Computed values

1. monoclinic Bi$_{2}$S$_{2}$Te (space group C2/m, no. 12), [100] axis strained uniaxially by +1.5%: PET-OMat-S+D3(BJ) (machine-learned potential) (remark: without LO-TO splitting) highest zone-center phonon 220 cm-1
2. cubic ReMn$_{2}$Ga (space group Fm$\bar{3}$m, no. 225): r2SCAN (remark: doubtful: the cells may be in different spin or electronic states, so their differences needn't come from the stated change; without LO-TO splitting) highest zone-center phonon 322 cm-1
3. tetragonal YbNi$_{2}$Si$_{2}$ (space group I4/mmm, no. 139), -0.75% (100) biaxial strain: MACE-MPA-0 (machine-learned potential) (remark: without LO-TO splitting) highest zone-center phonon 351 cm-1
4. hexagonal TiMo$_{4}$AlC$_{2}$ (space group P$\bar{6}$m2, no. 187): HSE06 (remark: without LO-TO splitting) highest zone-center phonon 682 cm-1
5. BeAg2TiS4 (space group I-42m), -1% uniaxial strain along [100]: PBEsol (remark: without LO-TO splitting) highest zone-center phonon 481 cm-1
6. tetragonal Pb$_{6}$MgSe$_{7}$ (space group I4/mmm, no. 139): PBEsol (remark: without LO-TO splitting) highest zone-center phonon 247 cm-1
7. trigonal Sn$_{2}$Ge$_{3}$C (space group P3m1, no. 156): HISS (remark: without LO-TO splitting) highest zone-center phonon 641 cm-1
8. LiNb3O8 (space group Cm), at 4 GPa: PBEsol (remark: without LO-TO splitting) highest zone-center phonon 966 cm-1
9. cubic NbRu$_{2}$Al (space group Fm$\bar{3}$m, no. 225), [001] axis strained uniaxially by -1.6%: PBEsol (remark: without LO-TO splitting) highest zone-center phonon 321 cm-1
10. Bi2O2Te (space group I4/mmm), +3% uniaxial strain along [001], other dimensions held: HSE06 (remark: without LO-TO splitting) highest zone-center phonon 394 cm-1
11. InAl3AsSb3 (space group P3m1): r2SCAN (remark: without LO-TO splitting) highest zone-center phonon 350 cm-1
12. monoclinic V$_{2}$Au (space group C2/m, no. 12), [001] axis strained uniaxially by -0.8%: PBEsol (remark: without LO-TO splitting) highest zone-center phonon 311 cm-1
13. cubic Li$_{3}$Tl (space group Fm$\bar{3}$m, no. 225), external pressure of 3 GPa: HSEsol (remark: without LO-TO splitting) highest zone-center phonon 392 cm-1
14. orthorhombic RuRhAl (space group Cmcm, no. 63): PBEsol (remark: without LO-TO splitting) highest zone-center phonon 356 cm-1
15. ScGeSbTe4 (space group R3m): LDA (remark: without LO-TO splitting) highest zone-center phonon 244 cm-1
16. NaBiOTe (space group P4/nmm): MACE-MPA-0 (machine-learned potential) (remark: without LO-TO splitting) highest zone-center phonon 397 cm-1
17. hexagonal Sn$_{2}$CGe (space group P6$_{3}$mc, no. 186), -3.6% (10$\bar{1}$0) biaxial strain: HSEsol (remark: without LO-TO splitting) highest zone-center phonon 606 cm-1
18. CaF2 (space group Fm-3m), -1.5% uniaxial strain along [111]: PBEsol (remark: without LO-TO splitting) highest zone-center phonon 325 cm-1 [measured: unstrained CaF2 (fluorite, Fm-3m): highest zone-centre phonon 320 cm⁻¹ (Raman spectroscopy)]
19. Ge4SSeTe2 (space group #160), (0001)-plane biaxial strain: -1.5%, cell clamped out of plane: PET-OMat-S (machine-learned potential) (remark: without LO-TO splitting) highest zone-center phonon 239 cm-1
20. H$_{4}$NI phase III: BEEF-vdW (remark: without LO-TO splitting) highest zone-center phonon 3201 cm-1
21. ScInN2 (space group R3m): PBEsol (remark: without LO-TO splitting) highest zone-center phonon 587 cm-1
22. CsNa4CuO2Se (space group P4/mmm): HSE12 (remark: without LO-TO splitting) highest zone-center phonon 663 cm-1
23. rhombohedral Sc$_{2}$GeSe (space group R$\bar{3}$m, no. 166), under +2.25% shear between [0001] and [1$\bar{1}$00]: HISS (remark: without LO-TO splitting) highest zone-center phonon 278 cm-1
24. cubic LaCu$_{4}$In (space group F$\bar{4}$3m, no. 216): WC (remark: without LO-TO splitting) highest zone-center phonon 227 cm-1